formula & space group & theory & volume per atom [Å^3/atom] & experiment \\
\hline
Sr$_2$SbI & R-3m & r²SCAN+rVV10 & 39 & - \\
chalcopyrite CuAlS$_2$ & - & DFT (r2SCAN) & 18 & volume = 18.38 Å³/atom (diffraction) \\